Calculated properties

Crystal	Space group	System	Method	Remark	Result	measured
ZnO:Al (P6₃mc) with [Al] = 5.9×10²⁰ cm⁻³ (1.39% of Zn sites)	-	neutral dopants arranged periodically, fixed undoped r2SCAN cell, without spin-orbit interaction	LAK on r2SCAN geometries	not checked against measurements	E$_{F}$ − E$_{CBM}$ 0.829 eV	-
InAs	-	substitutional Au on the In site	DD-RSH-CAM	spin-orbit coupling matters here, and is left out; may be too deep; less sure for a partly filled d or f shell; this method missed its lab check	E(0/1-) - E$_{VBM}$ 0.33 eV; E$_{CBM}$ - E(0/1-) 0.21 eV	-
MgO(100) (clean surface)	-	O atom (in CHO2; bonded to C, and to Mg of the surface; accepting an H bond from O; one of 2 alike) of reacted HCOOH (split into CHO2 (on Mg) and H (on O)), surface concentration Γ = 0.71 nm⁻²	r2SCAN ΔSCF on r2SCAN+rVV10 geometries	other products may be lower	O 1s core-level binding energy (CLBE, from the surface's pre-adsorption vacuum level, aligned to one measured peak) 536.34 eV; O 1s CLS relative to the substrate component 2.47 eV; initial-state O 1s chemical shift referenced to the substrate signal 1.60 eV; core-hole screening contribution to the O 1s BE shift relative to the substrate signal 0.87 eV	-
the aqueous cleavage of the Zr-O bond of ZrF3-OZr(OH)3 (a cluster model of ZrO2) by HF2⁻	-	3 further explicit waters, etchant at 1 mol/L, a path on which the metal first binds the new group	ωB97M-V/C-PCM//B3LYP-D4	this method missed its lab check; the change with temperature is unreliable; the metal has fewer neighbors than in many solids, so may react far more easily than its film; the metal may hold too few waters; ωB97M-V's barriers on metals are below measured ones; forms with a further bridge, which can be much lower, were left out	log10 of the Eyring rate constant per bond (s⁻¹) at 80 °C and 1 M etchant 5.3	-
the gas-phase dissociative ionization e⁻ + SnF(NH2) → Sn(NH2)⁺ + F + 2 e⁻	-	-	CCSD(T)//ωB97X-D3(BJ)	not checked against measurements	thermochemical threshold E$_{th}$(0 K) 11.86 eV	-
amorphous SiO2 with 4.1 OH per nm²	-	reaction O-H* + GeCl4 → O-GeCl3* + HCl, 1.45 nm² cell, gas at 10 Pa	transition-state theory on optB88-vdW//r2SCAN+rVV10	not checked against measurements; one patch of a glass that a learned potential made; the slab has a lower form	E$_{A}$ (Arrhenius) for volatile product desorption at 250 °C 0.30 eV; log10 k$_{des}$ (k$_{des}$ in s⁻¹) for the gaseous product at 250 °C 12.4	-
amorphous In-Ga oxide (In:Ga = 3:1)	-	In atom (bonded to 6 O; 2.46 Å from the defect) at interstitial H (charge -1; as H on metal; nearest metals In at 1.8 Å, In at 2.2 Å, In at 2.5 Å, In at 3.0 Å and In at 3.1 Å)	r2SCAN	such values missed their lab check, which had only other elements; a learned potential made the glass; usually not the lowest form at this charge	C_Q (e²qQ/h) of ¹¹⁵In -187 MHz; EFG asymmetry parameter η 0.80	-
bare α-Al2O3(0001)	-	C atom (bonded to 3 H and N; one of 2 alike) of intact adsorbed HNMe2, coverage 0.73 per nm²	HSE06 ΔSCF on r2SCAN+rVV10 geometries	-	C 1s core-level binding energy (CLBE, from the surface's pre-adsorption vacuum level, aligned to one measured peak) 291.75 eV	-
reaction Ti(N(CH3)2)3(Cp)* → Ti(N(CH3)2)2(Cp)* + N(CH3)2* on Si-terminated C49-TiSi2(021) (axes a < c < b)	-	-	rev-vdW-DF2	this method missed its lab check	activation barrier relative to the adsorbed reactant 0.61 eV; E$_{a}$,app (from the gas-phase reactant) -0.62 eV	-
antiparallel bilayer of WS2 on MoS2 sliding from AbA BaB to AbA CbC stacking	-	registry given bottom first, anions in caps, strained to a shared lattice constant a	LDA	not checked against measurements	maximum interlayer shear traction on sliding away from AbA BaB stacking 783 MPa	-
amorphous In-Ga-Zn oxide (In:Ga:Zn = 4:1:1)	-	O atom (bonded to 3 In and 1 Zn at 1.96 to 2.22 Å), defect-free, quenched sample 2	LAK on r2SCAN geometries	such values missed their lab check; a learned potential made the glass	nuclear quadrupole coupling constant C_Q of ¹⁷O 1.66 MHz	-
Sn substituting for one Al atom at a depth of 1.1 Å in Al-terminated Al$_{3}$Ti(110)	-	-	BEEF-vdW on rescaled rev-vdW-DF2 geometries	the same calculation in rev-vdW-DF2 missed its lab check on pure metals	impurity formation energy E$_{form}$ for Sn in place of Al, relative to the elemental solids α-Sn and Al 0.21 eV; segregation energy relative to the equivalent site 4.0 Å below the surface (negative if this site is favored) -0.52 eV	-
BuOH adsorbed on amorphous Si3N4 with 4.3 NH2 and 4.3 NH per nm²	-	undissociated, 0.86 molecules/nm²	rev-vdW-DF2//r2SCAN+rVV10	not checked against measurements; one small patch, and a learned potential made the glass; the surface is metastable, as it has a lower form	electronic adsorption energy ΔE$_{ads}$, exothermic negative -0.93 eV	-
solid Al2(C7H10F6NO2)2(Me)4 (C7H10F6NO2 has SMILES COCCNCC([O-])(C(F)(F)F)C(F)(F)F)	-	molecular crystal, space group P21/c, 2 formula units per primitive cell, hypothetical packing copied from the In analogue	rev-vdW-DF2	this method missed its lab check on differences between like compounds; melting and decomposition are ignored; this method overstates metal-organics' vapor pressures, on average over tenfold; this functional's sublimation energies depend on the pseudopotentials	decadic logarithm of the saturation pressure p$_{sat}$ in Pa at 0 °C -1.3; decadic logarithm of the saturation pressure p$_{sat}$ in Pa at 25 °C 0.4; decadic logarithm of the saturation pressure p$_{sat}$ in Pa at 50 °C 1.7; decadic logarithm of the saturation pressure p$_{sat}$ in Pa at 100 °C 3.9; sublimation temperature at 1 Torr vapor pressure 331 K	-
HfB$_{2}$	No. 191	dissolved Ru, rich conditions defined by equilibrium with the elemental solids or by vacancy formation energies falling to zero, other intermetallic or compound phases disregarded	PBEsol on r2SCAN geometries	not checked against measurements; may not be converged with the cell's size; this route is in doubt	activation energy for interstitial diffusion at equilibrium under Hf-rich conditions, referenced to the most stable site 7.62 eV; activation energy for interstitial diffusion at equilibrium under B-rich conditions, referenced to the most stable site 10.85 eV	-
an SnS-type monolayer of GeS	-	at +4% biaxial strain, relaxed from a polar start	r2SCAN	not checked against measurements	lattice parameter (armchair) 4.878 Å; lattice parameter (zigzag) 3.677 Å; vertical distance between the topmost and bottommost atoms 2.57 Å; polar metal displacement (armchair direction) 0.859 Å; in-plane polarization P_2D 531 pC/m; cation effective charge over the full polar displacement 3.5 e	-
Au	No. 225	Sb on Au's site at the intrinsic stacking fault on (111)	RPBE on rescaled r2SCAN geometries (VASP)	not checked against measurements	E$_{seg}$ at the site nearest the fault plane, negative for binding -0.088 eV	-
ZrAl	No. 63	Zr-rich by 0.2 at.%	RPBE + transition-state theory with r2SCAN vibrations	the same calculation in r2SCAN missed its lab check on diffusion in compounds; a lower path may exist	activation energy for net-transport (non-tracer) diffusion of whole formula units along the a axis at 300 °C 3.39 eV; log10 of the mass-transport (not tracer) diffusion coefficient of whole formula units in cm²/s at 100 °C along the a axis -46.6; log10 of the mass-transport (not tracer) diffusion coefficient of whole formula units in cm²/s at 300 °C along the a axis -30.8; log10 of the mass-transport (not tracer) diffusion coefficient of whole formula units in cm²/s at 400 °C along the a axis -26.4	-
(010) face of orthorhombic NiSi (Pnma, b shortest), initially bare, with chlorine adsorbed at an areal density of 3.5 atoms nm⁻²	-	cell area 1.13 nm²	RPBE//r2SCAN+rVV10	the starting surface has a lower form	electronic work function 5.09 eV; shift in work function (ΔΦ) caused by the surface modification 0.54 eV	-
NbGa3	I4/mmm	-	r2SCAN	-	unit-cell parameter a 3.791 Å; c-axis length 8.721 Å	a = 3.793, c = 8.705 Å (293 K, diffraction)
one Pt atom on defect-free freestanding single-layer 1H-MoS$_{2}$	-	-	HSE06+rVV10 on r2SCAN+rVV10 geometries	not checked against measurements	cross-layer diffusion barrier starting at the landing site 4.20 eV	-
gas-phase dissociative electron attachment e⁻ + SiMe3F → SiMe2F + CH3⁻	-	-	ωB97M-V//ωB97X-D3(BJ)	not checked against measurements	thermochemical threshold E$_{th}$(0 K) 4.07 eV	-
cubic zinc-blende AlN with 33.3% of the cations substituted by Ca and 16.7% by V	-	σ = 0, single SQS configuration, Al$_{24}$Ca$_{16}$V$_{8}$N$_{48}$	r2SCAN+rVV10	not checked against measurements	a lattice parameter 4.654 Å	-
elementary step chain-C6* → 2 CCC* over Mo(321)	-	chain-C6: a chain of bare carbon atoms	optB88-vdW//rev-vdW-DF2	not checked against measurements	Δ$_{r}$E for separately adsorbed species -0.43 eV	-
hexagonal AlN (layered, sheets fixed flat) with an average Sc cation-site occupancy of 50% and the dopants in successively filled adjacent layers perpendicular to c	-	unstrained Al$_{24}$Sc$_{24}$N$_{48}$ supercell	PBEsol	not checked against measurements	relative energy (wurtzite phase = 0) -54.7 meV per formula unit	-
bare copper(111)	-	bis(cyclopentadienyl)dihydridomolybdenum adsorbed, supercell area of 0.88 nm²	r2SCAN+rVV10	-	adsorption-induced dipole moment per cell, positive if its positive end points away from the surface 1.06 e Å; adsorbate-induced work function shift -2.16 eV; ZPE correction to E$_{ads}$ -0.05 eV; adsorption entropy from harmonic vibrational frequencies at 250 °C and 1 bar -177 J/(mol K)	-
zinc-blende SiGe	F-43m	H migration by the interstitial mechanism, an ordered alloy, path: the lowest for long-range travel, charge -1	PBEsol	not checked against measurements	migration barrier E$_{m}$ 0.75 eV; activation volume for migration (positive when the barrier increases with pressure) 0.5 Å³; rate of change of the diffusion barrier with equibiaxial tensile strain in the (001) plane -3 meV/%; min. dE_m/dε over orientations (uniaxial stress ∥ [110], tensile ε > 0) -27 meV/%; upper limit over orientations of the slope of hopping barrier versus tensile strain, uniaxial loading along [110] 24 meV/%	-
clean (0001) surface of ruthenium	-	F atom (bonded to Mo, and to Ru of the surface; F-Mo 1.98 Å, F-surface Ru 2.15 Å; one of 3 alike) of intact adsorbed MoF6, surface concentration Γ = 0.99 nm⁻²	PBEsol ΔSCF on r2SCAN+rVV10 geometries	its lab check passed, but had no case like this; at best metastable, as a reacted form is lower	binding energy of the F 1s photoemission line (zero at the Fermi level, calibrated using one measured line) 684.07 eV	-
R-stacked bilayer of trigonal prismatic MoS$_{2}$ with the top-layer anions directly above the bottom-layer metal atoms	-	ε$_{biaxial}$ = +1%, registry given bottom first, anions in caps	r2SCAN+rVV10	not checked against measurements	valence band maximum at the Γ point with respect to the top-surface vacuum level -5.671 eV; layer 1 contribution to the VBM (layers counted from the bottom) 46 %; layer 2 contribution to the VBM (layers counted from the bottom) 54 %; K-point conduction-band minimum (CBM) measured from the upper-surface vacuum level -4.608 eV; fraction of the CBM probability density in layer 1 from the bottom 100 %; fraction of the CBM probability density in layer 2 from the bottom 0.00 %	-
Ruddlesden-Popper-type Sr$_{2}$TiO$_{4}$	-	(001) layer, 0% equibiaxial strain, I4/mmm monodomain, Ruddlesden-Popper aristotype axes a ≤ b, constant-strain conditions at 0 K	LDA	the same calculation in r2SCAN+rVV10 missed its lab check	effective dielectric constant perpendicular to the film plane over a ±1 MV/cm field range 18.5; induced polarization along the film normal at E = 1 MV/cm 1.55 μC cm⁻²; dielectric energy storage density under a field of 1 MV/cm perpendicular to the film 0.77 J/cm³	-
Si(110) slab with H atoms on the remaining surface sites	-	band of the symmetric Si-Cl stretch of Cl bonded to Si (mixed with the Si-Si stretch of Si bonded to three Cl and Si; one mode per cell) at the reacting site after the step SiHCl3(g) → SiCl3* + H* (at two bonded surface atoms (bare Si and bare Si)), simulation cell of 1.3 nm²	PBEsol	not checked against measurements; the product may have lower forms; rough, from few k-points	IR intensity per cell summed over both in-plane directions 2.7 km/mol	-
parallel-stacked 3-layer MoSe$_{2}$ with an AbA BcB AbA sequence	-	stacking order: bottom → top, anions: uppercase, doping: symmetric dual gate, carrier temperature: 300 K, geometry: fixed	rev-vdW-DF2 with spin-orbit coupling	not checked against measurements	fraction of carriers in layer 1 from the bottom at a hole density of 0.3×10¹³ cm⁻² 0.19; fraction of carriers in layer 2 from the bottom at a hole density of 0.3×10¹³ cm⁻² 0.61; fraction of carriers in layer 3 from the bottom at a hole density of 0.3×10¹³ cm⁻² 0.19; carrier fraction in layer 1 (counted from the bottom) at 0.3×10¹³ cm⁻² electron doping 0.29; carrier fraction in layer 2 (counted from the bottom) at 0.3×10¹³ cm⁻² electron doping 0.41; carrier fraction in layer 3 (counted from the bottom) at 0.3×10¹³ cm⁻² electron doping 0.29	-